Calculated properties

vacancy-ordered double perovskite Cs2WCl6 in Fm-3m, No. 225 | PBEsol | mass per unit volume 4.218 g/cm³ | average nearest-neighbor distance 2.636 Å | unit-cell parameter a 10.14 Å | average distance from the Cs site to its 12 nearest neighbors 3.590 Å [lab value: a = 10.27 Å (K2PtCl6 type, X-ray powder diffraction)]
NiCo2Te4 in Fd-3m | PBEsol | mass per unit volume 8.043 g/cm³ | average nearest-neighbor distance 2.447 Å | unit-cell parameter a 10.43 Å | average distance from the Te site to its 4 nearest neighbors 2.493 Å
In5P3AsSb in R3m, No. 160 | r²SCAN | mass per unit volume 5.112 g/cm³ | average nearest-neighbor distance 2.597 Å | unit-cell parameter a 4.292 Å | c lattice constant 52.77 Å | average distance from the In site to its 4 nearest neighbors 2.634 Å
SiGe3 in P3m1, No. 156 | r²SCAN | mass per unit volume 4.637 g/cm³ | average nearest-neighbor distance 2.418 Å | unit-cell parameter a 3.948 Å | c lattice constant 6.525 Å | average distance from the Si site to its 4 nearest neighbors 2.413 Å
rock-salt SnSe in Fm-3m | PBEsol | mass per unit volume 6.231 g/cm³ | average nearest-neighbor distance 2.975 Å | unit-cell parameter a 5.951 Å | average distance from the Sn site to its 6 nearest neighbors 2.975 Å [lab value: a = 6.02 Å (halite, 298 K); SnSe (orthorhombic, Pnma): density = 6.18 g/cm³]
tin silicide (Sn7Si5) in P3m1, No. 156 | PBEsol | mass per unit volume 4.823 g/cm³ | average nearest-neighbor distance 2.586 Å | unit-cell parameter a 4.246 Å | c lattice constant 21.43 Å | average distance from the Sn site to its 4 nearest neighbors 2.709 Å
TiSi5C5Sn in P3m1, No. 156 | rev-vdW-DF2 | mass per unit volume 4.099 g/cm³ | average nearest-neighbor distance 1.984 Å | unit-cell parameter a 3.096 Å | c lattice constant 17.91 Å | average distance from the Ti site to its first coordination shell 2.683 Å
LiTlTaP3 in Ama2 | PBEsol | mass per unit volume 7.075 g/cm³ | average nearest-neighbor distance 2.510 Å | unit-cell parameter a 4.843 Å | unit cell dimension b 6.460 Å | c lattice constant 14.56 Å | average distance from the Tl site to its 5 nearest neighbors 2.963 Å
L12-ordered Fe3Pt | PBEsol | mass per unit volume 12.17 g/cm³ | average nearest-neighbor distance 2.596 Å | unit-cell parameter a 3.672 Å | average distance from the Pt site to its 8 nearest neighbors 2.596 Å [lab value: a = 3.75 Å (L12 cubic, 300 K)]
La2YAlO6 in P3m1 | PBEsol | mass per unit volume 6.004 g/cm³ | average nearest-neighbor distance 2.211 Å | unit-cell parameter a 3.718 Å | c lattice constant 11.31 Å | average distance from the Al site to its 4 nearest neighbors 2.071 Å
AlInO3 in R3c | PBEsol | mass per unit volume 6.171 g/cm³ | average nearest-neighbor distance 1.935 Å | unit-cell parameter a 5.151 Å | c lattice constant 13.34 Å | average distance from the In site to its 6 nearest neighbors 2.195 Å
Ge3Sn in P3m1, No. 156 | PBE | mass per unit volume 5.200 g/cm³ | average nearest-neighbor distance 2.551 Å | unit-cell parameter a 4.219 Å | c lattice constant 6.974 Å | average distance from the Sn site to its 4 nearest neighbors 2.643 Å
indium gallium phosphide (In3GaP4) in Pmm2, No. 25 | PBEsol | mass per unit volume 4.659 g/cm³ | average nearest-neighbor distance 2.452 Å | unit-cell parameter a 4.073 Å | unit cell dimension b 8.164 Å | c lattice constant 5.767 Å | average distance from the P site to its 4 nearest neighbors 2.499 Å
SnO2 in P41212, at 6 GPa | PBE | mass per unit volume 6.834 g/cm³ | average nearest-neighbor distance 2.062 Å | shortest interatomic distance involving Sn 2.062 Å [lab value: SnO2 (cassiterite, P42/mnm) at ambient pressure: density = 7.02 g/cm³]
Ge2SSeTe2 in C2/m, No. 12 | PBE | mass per unit volume 5.346 g/cm³ | average nearest-neighbor distance 2.640 Å | unit-cell parameter a 13.67 Å | unit cell dimension b 6.819 Å | c lattice constant 8.713 Å | β angle of the conventional unit cell 128.5 deg
hexagonal GaTe in P63/mmc, No. 194 | rev-vdW-DF2 | mass per unit volume 5.327 g/cm³ | average nearest-neighbor distance 2.572 Å | unit-cell parameter a 4.102 Å | c lattice constant 16.89 Å | shortest interatomic distance involving Ga 2.451 Å [lab value: a = 4.02, c = 16.71 Å (hexagonal, layered); GaTe (monoclinic, C2/m): density = 5.44 g/cm³]
Al3NPAs in P3m1, No. 156 | r²SCAN | mass per unit volume 3.163 g/cm³ | average nearest-neighbor distance 2.156 Å | unit-cell parameter a 3.661 Å | c lattice constant 9.084 Å | average distance from the Al site to its first coordination shell 2.244 Å
intermetallic WAl2NbCo8 in P3m1, No. 156 | PBEsol | mass per unit volume 9.543 g/cm³ | average nearest-neighbor distance 2.408 Å | unit-cell parameter a 4.624 Å | c lattice constant 7.537 Å | average distance from the W site to its 16 nearest neighbors 2.731 Å
niobium phosphide (NbP) in P63/mmc, No. 194, atoms initially in the NiAs-type arrangement | PBE | mass per unit volume 6.450 g/cm³ | average nearest-neighbor distance 2.545 Å | unit-cell parameter a 3.311 Å | c lattice constant 6.720 Å | shortest interatomic distance involving Nb 2.545 Å [lab value: NbP (tetragonal, I41md): density = 6.54 g/cm³ (theoretical density)]
Mg2BeZn3Te6 in P3m1 | PBEsol | mass per unit volume 4.919 g/cm³ | average nearest-neighbor distance 2.606 Å | unit-cell parameter a 4.305 Å | c lattice constant 21.44 Å | average distance from the Be site to its 4 nearest neighbors 2.543 Å
γ-Cu3Sn in Fm-3m, No. 225 | PBEsol | mass per unit volume 9.220 g/cm³ | average nearest-neighbor distance 2.625 Å | unit-cell parameter a 6.063 Å | average distance from the Cu site to its 8 nearest neighbors 2.625 Å [lab value: a = 6.117 Å (D0_3); Cu3Sn (phase not stated): density = 8.9 g/cm³ (298 K)]
gallium antimonide (GaSb) in Pa-3, No. 205 | PBEsol | mass per unit volume 6.118 g/cm³ | average nearest-neighbor distance 2.642 Å | unit-cell parameter a 7.464 Å | average distance from the Sb site to its 4 nearest neighbors 2.676 Å [lab value: GaSb (sphalerite, F-43m): density = 5.619 g/cm³]
sodium silver oxide (NaAgO) in P42/mmc, No. 131 | PBEsol | mass per unit volume 5.558 g/cm³ | average nearest-neighbor distance 2.425 Å
Ti2V2Si3Ni in Pm, No. 6 | PBE | mass per unit volume 5.060 g/cm³ | average nearest-neighbor distance 2.427 Å | unit-cell parameter a 5.010 Å | unit cell dimension b 3.557 Å | c lattice constant 6.281 Å | β angle of the conventional unit cell 93.02 deg